LDA gives SnCdHgSe2S2 (C2, No. 5) a calculated bandgap of 0.7 eV.

TPSS gives SnSiO4 (P-42_1m, No. 113) an average volume per atom of 10 A^3/atom.

r2SCAN+D3(BJ) predicts that ZrHfCl8 (P2, No. 3) (remark: doubtful) has an average electron effective mass of 6.07 m_0.

LDA gives LiF (I4/mmm, No. 139) a softest optical mode frequency at q = 0 (negative if unstable) of 189.6 1/cm.

PBE predicts that Ir3WO8 (R-3, No. 148) has a calculated bandgap of 0.0 eV.

r2SCAN+D4 predicts that Mg2SbSe2 (P6_3/mmc, No. 194) (keeping the Mg2SbTe2 lattice) (remark: doubtful) has a density of states N(E) averaged over approximately EF ± 0.2 eV of 1.204 states/eV per atom.

MS2 predicts that Ti2W2Si3Ge (Pmm2, No. 25) has a density of states N(E) averaged over approximately EF ± 0.2 eV of 0.374 states/eV per atom.

GFN1-xTB (tight binding) gives GaInAs2 (P3m1, No. 156) (remark: without LO-TO splitting) a highest-frequency Γ mode without LO–TO splitting of 254 1/cm.

optB88-vdW gives Ta3ZrC4 (Pmmm, No. 47) (remark: doubtful: the k-mesh, or the interpolation on it, may be too coarse) a Fermi-level density of states of 0.355 states/eV per atom.

PBE predicts that Co2Ru (P-3m1, No. 164) (keeping the FeCo2 lattice) has a magnetic moment of 0.8 μ_B/atom.

vdW-DF2 predicts that AuAgLi3Cl5 (Imm2, No. 44) has a ΔEf of -1.5 eV/atom.

PBEsol gives NiCoSi4 (C2/m, No. 12) (-1.2% uniaxial strain parallel to [100]) a calculated bandgap of 0.0 eV.

PBE predicts that ReAgO4 (I4_1/a, No. 88) has a lattice parameter along the a axis of 5.585 Å, a length of lattice vector c of 11.59 Å, a ρ_calc of 6.580 g/cm³ and an avg. NN distance rNN of 1.879 Å. Measurements on it find a = 5.377, c = 11.801 Å (295 K, neutron powder diffraction) and a density of 6.933 g/cm³.

PBEsol gives SnGaScMgN4 (Pm, No. 6) ((100)-plane biaxial strain: +3.6%) a strain energy Es of 22.99 meV atom⁻¹ and a mean in-plane stress (negative in compression) of 7.079 GPa.

LAK predicts that Ti2HfBa3O9 (Pmm2, No. 25) (+1.6% biaxial (001) strain at constant perpendicular cell length) has an average electron effective mass of 0.98 m_0.

LDA gives SbSI (Pnma, No. 62) (ε = +2.25% along [001], all other strain components zero) (remark: doubtful) a hole effective mass (harmonic mean over directions) of 0.547 m_0.

r2SCAN predicts that rhombohedral AlBiO3 (R3c, No. 161) ((0001)-plane biaxial strain: -2%) has a calculated bandgap of 3.4 eV.

PBEsol predicts that Mg3Cd3S5Se (Cm, No. 8) has a ΔEf of -1.0 eV/atom.

GLLB-SC gives a free-standing 2D crystal of ScBi2SbSe2Te4 (ε_biax = +1.5% in plane) an average electron effective mass of 0.20 m_0.

SevenNet-0+D3(BJ) (machine-learned potential) gives theta-Al2O3 ((001)-plane biaxial strain: -2%) a strain energy Es of 7.977 meV atom⁻¹ and a mean in-plane stress (negative in compression) of -6.643 GPa.

r2SCAN gives TaSi4C3Ge2 (P3m1, No. 156) (at a pressure of 1 GPa) a density of states N(E) averaged over approximately EF ± 0.2 eV of 0.272 states/eV per atom.

rVV10 gives B2NAs (P-6m2) a ΔEf of 0.7 eV/atom.

r2SCAN predicts that HgY (Pm-3m, No. 221) ((001)-plane biaxial strain: -1%) has an average volume per atom of 25 A^3/atom. When unstrained HgY (Pm-3m) is measured, the volume is 24.96 Å³/atom (diffraction).

PBEsol predicts that Ca6Sb3Br2Cl (P31m) has an average electron effective mass of 0.31 m_0.

PBE gives HfZr2NbO8 (Pmm2) (+1.5% uniaxial strain along [100]) (remark: doubtful) a density of states N(E) averaged over approximately EF ± 0.4 eV of 0.257 states/eV per atom.

revTPSS gives a free-standing 2D crystal of BiGa2Sb3Te9 (remark: doubtful) a conduction band minimum below the vacuum level of 4.7 eV.

BLYP+U gives CaCoO2 (P4/mmm) (+1.6% uniaxial strain along [100], other dimensions held) a calculated bandgap of 0.0 eV.

SevenNet-l3i5 (machine-learned potential) predicts that PbInLi2 (Fm-3m, No. 225) (remark: without LO-TO splitting) has a highest-frequency Γ mode without LO–TO splitting of 222 1/cm.

SevenNet-0+D3(BJ) (machine-learned potential) predicts that Ga7InS8 (P3m1, No. 156) has a C44 of 8.24 GPa.

PET-OMat-S (machine-learned potential) gives grattarolaite (Fe3PO7) (R3m) (-1.5% biaxial strain in the (0001) plane) (remark: not the ground state) an average volume per atom of 12 A^3/atom. In the lab, unstrained Fe3PO7 (R3m) shows a volume of 11.54 Å³/atom (diffraction).

PET-OMAD-S (machine-learned potential) gives TaYB4 (Pmmm, No. 47) a softest optical mode frequency at q = 0 (negative if unstable) of 181.9 1/cm.

PBEsol predicts that SnTi2MnO6 (R3, No. 146) ((0001)-plane biaxial strain: +1.5%) has a magnetic moment of 0.5 μ_B/atom.